Calculated properties

Task: estimate the LDA result for Sn₂ZrHfO₈ in Pmmm, orthorhombic (remark: doubtful: it includes the strain energy of another functional's geometry).
Answer: formation energy from the elements -3.0 eV per atom

Task: estimate the PBEsol result for L21 SnCuRh₂ (biaxially strained by +1.2% in the (001) plane).
Answer: density of electronic states g(E) within roughly 0.2 eV on either side of the Fermi level 0.387 states/eV per atom, average electron speed at the Fermi level 5.186 10⁵ m/s, E(ε) − E(0) 2.258 meV atom⁻¹ and average in-plane stress (tensile positive) 2.345 GPa

Q: What does CHGNet 0.3.0+D3(BJ) (machine-learned potential) give for Nb2AsP in Pc (+0.5% uniaxial strain along [010])?
A: The E(ε) − E(0) is 0.175 meV atom⁻¹ and the tension-positive uniaxial stress is 0.734 GPa.

Q: What does PBEsol give for B₅P₂As₂Sb in Imm2, orthorhombic (remark: without LO-TO splitting)?
A: The top zone-centre optical mode is 745 cm-1.

Task: estimate the GFN1-xTB (tight binding) result for GeTi3O8 in P312 (-1.5% uniaxial strain along [0001]).
Answer: atomic volume 21 Å3/atom

Q: What does PBE+U give for Mn₂SbVO₆ in P1̄, triclinic?
A: The unit-cell parameter a is 6.015 Å, the lattice constant b is 6.896 Å and the lattice constant c is 7.429 Å.

Task: estimate the PET-OMat-S (machine-learned potential) result for MnZrC in I4̄m2, tetragonal.
Answer: polycrystalline shear modulus in the Voigt-Reuss-Hill approximation 68.11 GPa, VRH-averaged elastic modulus E 174.7 GPa, elastic stiffness constant C11 308.9 GPa, elastic stiffness constant C12 81.43 GPa, elastic stiffness constant C13 66.05 GPa and elastic stiffness constant C33 193.2 GPa

Q: What does PBE give for AlBN₂ in P3m1, trigonal?
A: The unit-cell parameter a is 2.860 Å, the lattice constant c is 9.391 Å, the ρ is 3.285 g cm⁻³, the mean nearest-neighbour distance is 1.665 Å, the shortest B–neighbor distance in the first coordination shell is 1.523 Å and the largest B–ligand distance in the first coordination shell is 1.733 Å.

Task: estimate the PBEsol result for Sn₄Au₂NiCo in P2/m, monoclinic.
Answer: density of electronic states g(E) within roughly 0.2 eV on either side of the Fermi level 0.482 states/eV per atom

Q: What does GW (G₀W₀@PBEsol) give for wurtzite aluminum arsenide in P6₃mc, hexagonal (remark: doubtful: the k-points may have missed a band edge, or a crossing of bands)?
A: The calculated band gap Eg is 2.3 eV.
As measured, AlAs (F-43m) has a band gap of 2.16 eV (298 K).

Task: estimate the PBE result for Ru₂KS₆ in Fd3̄m, cubic (8 GPa).
Answer: unit-cell parameter a 11.14 Å, ρ 4.161 g cm⁻³, mean nearest-neighbour distance 2.388 Å and ⟨d⟩ from the Ru site to its 6 NNs 2.317 Å

Task: estimate the PBEsol result for GaAl3As4 in Amm2.
Answer: formation energy from the elements -0.4 eV per atom

Q: What does PBEsol give for Mn₂LuSb₂ in P3̄m1, trigonal?
A: The density of electronic states g(E) within roughly 0.2 eV on either side of the Fermi level is 0.679 states/eV per atom and the maximum local spin moment is 3.401 μ_B.

Q: What does PBE give for Ti₅Te₄ in I4/m, tetragonal (8 GPa)?
A: The density of electronic states g(E) within roughly 0.2 eV on either side of the Fermi level is 0.672 states/eV per atom.

Task: estimate the revTPSS result for HfN (hafnium nitride) in Fm3̄m, cubic (using the TiN cell parameters).
Answer: density of electronic states g(E) within roughly 0.2 eV on either side of the Fermi level 0.246 states/eV per atom and average electron speed at the Fermi level 12.78 10⁵ m/s

Q: What does SCAN give for ScGaN2 in P3m1 (on the lattice of InGaN2)?
A: The conduction-band effective mass is 0.21 m_e.

Q: What does r²SCAN+D3(BJ) give for Cd4SSeTe2 in P3m1 (-0.75% biaxial strain in the (0001) plane)?
A: The calculated band gap Eg is 0.5 eV.

Q: What does PBE give for Ru₃NbO₈ in Cmmm, orthorhombic (biaxially strained by -2% in the (100) plane)?
A: The density of electronic states g(E) within roughly 0.4 eV on either side of the Fermi level is 0.537 states/eV per atom and the average in-plane stress (tensile positive) is -12.54 GPa.

Task: estimate the rev-vdW-DF2 result for SeI₂ (selenium diiodide) in P4₂/mnm, tetragonal.
Answer: calculated smallest direct gap 0.858 eV

Task: estimate the r2SCAN result for BiPt₂SrP in I4mm, tetragonal.
Answer: density of electronic states g(E) within roughly 0.2 eV on either side of the Fermi level 0.485 states/eV per atom

Task: estimate the PBEsol result for Ti₂ZrBa₃O₉ in P4mm, tetragonal (biaxially strained by +1.5% in the (001) plane).
Answer: E(ε) − E(0) 5.029 meV atom⁻¹ and average in-plane stress (tensile positive) 4.460 GPa

Q: What does PBEsol give for Cd₂SSe in P3m1, trigonal (P3m1 ordered phase, 17% dissimilar pairs)?
A: The energy per atom referenced to the P3m1-ordered phase with 33% unlike pairs is -0.318 meV atom⁻¹.

Task: estimate the PET-OMAD-S+D3(BJ) (machine-learned potential) result for Mg₄SSe₂Te in Pmm2, orthorhombic.
Answer: atomic volume 26 Å3/atom

Q: What does PBEsol give for ZrO₂ (zirconia) in P4₂/nmc, tetragonal?
A: The formation energy from the elements is -3.5 eV per atom.
Experimentally, ZrO2 (baddeleyite, P21/c) has a formation enthalpy of -1097.5 kJ/mol (298 K).

Task: estimate the PET-OMAD-S (machine-learned potential) result for WTiHfN₃ in P3m1, trigonal.
Answer: elastic stiffness constant C44 181.5 GPa, Poisson's ratio (Hill) 0.350, polycrystalline longitudinal sound velocity 5.842 km s⁻¹, isotropic aggregate VS 2.809 km s⁻¹ and Debye temperature from elastic wave velocities 433.1 K

Task: estimate the PET-OMat-S (machine-learned potential) result for MgZn2PSb in P4mm (remark: without LO-TO splitting).
Answer: top zone-centre optical mode 222 cm-1

Q: What does MACE-MPA-0 (machine-learned potential) give for ZnMgAsBr in R3m, rhombohedral?
A: The atomic volume is 29 Å3/atom.

Task: estimate the PBE+D3(BJ) result for 1T-hafnium diselenide in P3̄m1, trigonal (biaxially strained by -1.5% in the (0001) plane).
Answer: E(ε) − E(0) 5.623 meV atom⁻¹ and average in-plane stress (tensile positive) -2.256 GPa

Q: What does PBE+D3(BJ) give for 1T-platinum diselenide in P3̄m1, trigonal?
A: The elastic stiffness constant C33 is 64.63 GPa and the elastic stiffness constant C44 is 46.34 GPa.
Experimentally, PtSe2 (layered, P-3m1) has a C33 of 31.8 GPa (film, low-frequency Raman and coherent phonon spectroscopy).

Q: What does PBE give for ZnPdSrGe₂ in I4̄m2, tetragonal?
A: The formation energy from the elements is -0.5 eV per atom.

Q: What does PBEsol give for FeCrLi₂O₄ in I4̄m2, tetragonal?
A: The density of electronic states g(E) within roughly 0.2 eV on either side of the Fermi level is 0.596 states/eV per atom, the spin polarization ratio near the Fermi energy is -14.41 % and the maximum local spin moment is 3.588 μ_B.

Q: What does r2SCAN give for ZrCo2Sn in Fm-3m (on the lattice of TiCo2Sn)?
A: The elastic stiffness constant C12 is 187.8 GPa, the elastic stiffness constant C44 is 138.4 GPa, the maximum local spin moment is 1.164 μ_B, the Poisson's ratio (Hill) is 0.296, the polycrystalline longitudinal sound velocity is 6.438 km s⁻¹ and the isotropic aggregate VS is 3.464 km s⁻¹.